PET-OMat-S (machine-learned potential) run on Hf3Ag [Pm-3m] finished: atomic volume = 20.9 Å^3/atom
PBEsol run on L12 Ni3Fe [Pm-3m] finished: atomic volume = 10.6 Å^3/atom [expt.: volume 11.14 Å³/atom (diffraction)]
CHGNet 0.3.0 (machine-learned potential) run on D022 TaAl3 [I4/mmm] finished: atomic volume = 16.0 Å^3/atom [expt.: volume 15.75 Å³/atom (293 K, diffraction)]
SevenNet-0 (machine-learned potential) run on CaSrTi2O6 [Pmm2] finished: atomic volume = 12.3 Å^3/atom
PET-MAD-S 1.6 (machine-learned potential) run on Ga5N2P2As [R3m], +2% strain applied along the [0001] axis finished: atomic volume = 17.2 Å^3/atom
PBEsol run on In2BAsBi2 [P3m1], at 2 GPa finished: atomic volume = 27.4 Å^3/atom
PBE run on Sc2GaN3 [P-3m1] finished: atomic volume = 10.9 Å^3/atom
LDA run on GeSi2 [P-3m1], (0001) biaxial strain, ε = -1% finished: atomic volume = 19.9 Å^3/atom
vdW-DF-cx run on LiScAlNbO6 [Pm] finished: atomic volume = 12.3 Å^3/atom
PET-OMat-S+D3(BJ) (machine-learned potential) run on B2NP [P-6m2], external pressure of 2 GPa finished: atomic volume = 12.3 Å^3/atom
PBE run on Ni2AsBr [P-4m2] finished: atomic volume = 19.0 Å^3/atom
MACE-MPA-0 (machine-learned potential) run on Sn3GeSi2N8 [Pm], (001) biaxial strain, ε = +1.2% finished: atomic volume = 14.0 Å^3/atom